First-principles data

| crystal | space group | case | theory | V/N [Å³/atom] | observed |
|---|---|---|---|---|---|
| Cs2NaSbF6 | Fm-3m | - | r2SCAN+rVV10 | 18.2 | - |
| triclinic Cl9Lu2Na3 | P1 | - | r2SCAN+rVV10 | 25.1 | - |
| tetragonal Bi2InPd2 | P4/mmm | - | r²SCAN | 23.5 | - |
| BaLa2S4 | I-42d | - | r²SCAN | 25.8 | - |
| cubic PaTc2U | Fm-3m | - | GGA-PBE | 19.7 | - |
| orthorhombic AlSc | Cmcm | - | r²SCAN | 19.7 | - |
| orthorhombic Cs2NiO3 | Cmcm | - | r2SCAN+U | 20.9 | - |
| Mn5F6 | P-31m | - | r2SCAN+U | 23.3 | - |
| CsAuS3 | P21/m | - | GGA-PBEsol | 28.4 | - |
| orthorhombic cobalt phosphosulfide (CoPS) | Pca21 | - | r²SCAN | 13.2 | - |
| trigonal K2S6Sc2Sn | P-31m | - | GGA-PBE | 25.7 | - |
| trigonal Cu2P2Th | P-3m1 | - | GGA-PBE | 18.2 | volume = 18.18 Å³/atom (diffraction) |
| orthorhombic F3NaPb | Cmcm | - | r²SCAN | 14.9 | - |
| tetragonal As2CaNi2 | I4/mmm | - | r²SCAN | 16.3 | - |
| cubic IrNiO6Ra2 | Fm-3m | - | r²SCAN | 13.6 | - |
| CsAg2H3 | P6/mmm | - | r²SCAN | 20.6 | - |
| triclinic Br2I3Nb | P-1 | - | r2SCAN+rVV10 | 35.5 | - |
| antiperovskite Ca3BiN | Pm-3m | - | r²SCAN | 23.3 | volume = 23.36 Å³/atom (diffraction) |
| tetragonal PdZr3 | I-42m | - | r²SCAN | 21.0 | - |
| MnVO3(SO4) | P21 | - | r2SCAN+rVV10 | 12.5 | - |
| tetragonal F6K2MnPd | I4/mmm | - | r2SCAN+U | 15.1 | - |
| rhombohedral B2P2Si | R3m | non-spin-polarized | r²SCAN | 13.1 | - |
| monoclinic F11K3Si2 | C2/m | - | r2SCAN+rVV10 | 13.7 | - |
| triclinic Se6TaTl3 | P1 | - | r²SCAN | 31.6 | - |